Calculated properties

[r²SCAN] Co₂Ag₂Sn₃ [No. 38]: D(E) averaged from about 0.2 eV below to about 0.2 eV above EF = 0.607 states/eV per atom, spin polarization near EF = -33.69 %, highest spin magnetic moment among all atomic sites = 1.515 Bohr magnetons
[TM] CrCo2 [Pnma]: D(E) averaged from about 0.4 eV below to about 0.4 eV above EF = 1.062 states/eV per atom
[rVV10] C₄H₅N₃O₂ [No. 1], pressure: 4.5 GPa: lowest zone-centre optic mode frequency (negative when imaginary) = 120.8 1/cm
[LDA] CF5NS2 [P-1], +2% biaxial strain in the (100) plane, other dimensions held: calculated min. direct gap = 3.362 eV
[r²SCAN] Fe₂Ni₇ [No. 189], (101̄0) biaxial strain, ε = -2.4%: unit-cell edge length c = 2.388 Å, D_calc = 9.149 g/cm3, average nearest-neighbour interatomic distance = 2.347 Å, smallest first-neighbour distance of iron = 2.313 Å, d_max from Fe to its first coordination shell = 2.508 Å, relative change in the (101̄0) interplanar spacing = 1.897 %
[HLE16] Mg₃Hg₄Se₇ [No. 160]: average electron effective mass = 0.12 mₑ
[v2-sregTM] FeSi-type CrGe: total magnetic moment per atom = 0.5 μB per atom
[r²SCAN] MgBeSnPbAs4 [C2]: average volume per atom = 25 Å^3/atom
[rev-vdW-DF2] Sc₂Rh₄ZnAl [No. 123]: average volume per atom = 15 Å^3/atom
[MACE-MPA-0 (machine-learned potential)] Ag₈Sn₂Sb [No. 12]: ΔHf = 0.1 eV atom⁻¹
[HSE06] Lu₄InGaN₂ [No. 187]: lowest zone-centre optic mode frequency (negative when imaginary) = 45.32 1/cm
[AM05] Cd₄SnSTe₂Se₂ [No. 12]: D(E) averaged from about 0.2 eV below to about 0.2 eV above EF = 0.142 states/eV per atom
[MACE-MPA-0 (machine-learned potential)] Pt₆Mn₅Ru [No. 12] (remark: not the ground state): average volume per atom = 15 Å^3/atom
[r²SCAN] Ag₂Au [No. 164]: single-crystal elastic constant C13 = 93.39 GPa, single-crystal elastic constant C33 = 180.8 GPa, single-crystal elastic constant C44 = 26.92 GPa, Voigt-Reuss-Hill Poisson ratio ν_VRH = 0.395, longitudinal wave speed cL in a polycrystal = 3.446 km/s, shear sound speed (polycrystalline) = 1.435 km/s
[PET-MAD-S 1.6+D3(BJ) (machine-learned potential)] BaSrCaPbSe4 [P1]: ΔHf = -2.0 eV atom⁻¹
[GGA-PBEsol] SnTl₂GeP₄ [No. 42]: average volume per atom = 24 Å^3/atom
[GGA-PBEsol] Li4OBr2 [I4/mmm], +1% biaxial strain in the (110) plane: energy difference ΔE with respect to the unstrained lattice = 0.649 meV per atom, ⟨σ∥⟩ (tension positive) = 0.724 GPa
[optPBE-vdW] Cd2InSbO6 [R3]: θD from the mean sound velocity = 410.9 K
[HSE06+D3] Ga₂TeSe [No. 164], ordered, space group P3̄m1, 0% unlike pairs: calculated energy band gap = 1.3 eV [measured: GaTe0.5Se0.5 (alloy, monoclinic, C2/m): band gap 1.8 eV (nanostructure, photoluminescence)]
[LDA] TaNbRuCo3 [R3m], +2.4% biaxial strain in the (11-20) plane: total magnetic moment per atom = 0.0 μB per atom
[mTASK] Sn₂HgC₃N₆ [No. 12]: calculated energy band gap = 2.7 eV
[r²SCAN] Ti₃Co₂Cu₂Al [No. 25] (remark: doubtful: it includes the strain energy of another functional's geometry): ΔHf = -0.2 eV atom⁻¹
[MACE-MPA-0 (machine-learned potential)] SrMgO4 [C2], +1.5% biaxial strain in the (100) plane, other dimensions held: energy difference ΔE with respect to the unstrained lattice = 3.715 meV per atom, ⟨σ∥⟩ (tension positive) = 3.021 GPa
[HSE06] Ir2Sn2SeS [Pc], +2.4% biaxial strain in the (010) plane: average volume per atom = 20 Å^3/atom
[GGA-PBEsol] HfTiSb [No. 189]: average volume per atom = 20 Å^3/atom
[r2SCAN+D3(BJ)] C₂N₂ [No. 61], pressure: 0.5 GPa: average electron effective mass = 1.93 mₑ
[MACE-MPA-0 (machine-learned potential)] Sr₂CuMnO₃Se [No. 129]: lowest zone-centre optic mode frequency (negative when imaginary) = 21.90 1/cm
[HSE06] Nb₂WVS₈ [No. 65]: D(E) averaged from about 0.4 eV below to about 0.4 eV above EF = 0.368 states/eV per atom, spin polarization near EF = -12.10 %, highest spin magnetic moment among all atomic sites = 1.818 Bohr magnetons
[rev-vdW-DF2] Ga2IBr [C2/m], -1.6% biaxial strain in the (001) plane: energy difference ΔE with respect to the unstrained lattice = 2.717 meV per atom, ⟨σ∥⟩ (tension positive) = -0.740 GPa
[GGA-PBEsol] FeNi₃S₄ [No. 215], (001) biaxial strain, ε = +2%: average volume per atom = 16 Å^3/atom
[HSE06] Sr2Ni4CuSb3 [P-4m2] (remark: doubtful: it includes the strain energy of another functional's geometry): ΔHf = -0.5 eV atom⁻¹
[HSE06+D3] C₁₀H₁₄MgN₄O₈ [No. 2]: average volume per atom = 9 Å^3/atom [measured: volume 9.69 Å³/atom (293 K, diffraction)]